Calculated properties

zinc hexafluorostannate in R$\bar{3}$ by hybrid DFT (HSE06) → computed smallest direct gap 6.35 eV, ρ 4.25 g/cm^3
cesium tetrafluoroaluminate in P$\bar{6}$2m by hybrid DFT (HSE06) → computed smallest direct gap 9.38 eV
GaKH$_2$ in Pnma by hybrid DFT (HSE06) → computed smallest direct gap 2.35 eV
TaAg$_2$KS$_4$ in I$\bar{4}$2m by hybrid DFT (HSE06) → computed smallest direct gap 1.57 eV
PdCs$_6$S$_2$ in P$\bar{3}$1m by r2SCAN+rVV10 → computed smallest direct gap 1.41 eV
PdSrCl$_4$ in I4/mcm by hybrid DFT (HSE06) → computed smallest direct gap 2.62 eV
Ti$_2$Ca$_3$O$_7$ in Cmc2$_1$ by DFT (r2SCAN) → computed smallest direct gap 2.95 eV; vs expt.: band gap = 3.94 eV (single crystal, 300 K, optical absorption)
AlCsSiO$_4$ in P6$_3$ by hybrid DFT (HSE06) → computed smallest direct gap 6.50 eV
lanthanum oxybromide in P4/nmm by hybrid DFT (HSE06) → computed smallest direct gap 5.18 eV; vs expt.: optical gap = 5.35 eV (powder, diffuse reflectance edge)
CuNaTe in P6$_3$/mmc by hybrid DFT (HSE06) → computed smallest direct gap 1.69 eV
BeCs$_2$GeO$_4$ in F$\bar{4}$3m by DFT (r2SCAN) → computed smallest direct gap 4.99 eV
SnRb$_2$O$_2$ in P2$_1$/c by hybrid DFT (HSE06) → computed smallest direct gap 2.77 eV
Cd$_2$SrBr$_6$ in C2/m by hybrid DFT (HSE06) → computed smallest direct gap 4.18 eV
spinel lithium tetrachlorozincate by DFT (r2SCAN) → computed smallest direct gap 4.95 eV
Rb$_2$GeCl$_6$ in Fm$\bar{3}$m by hybrid DFT (HSE06) → computed smallest direct gap 3.24 eV
Cs$_3$HF$_2$ in I4/mmm by hybrid DFT (HSE06) → computed smallest direct gap 4.01 eV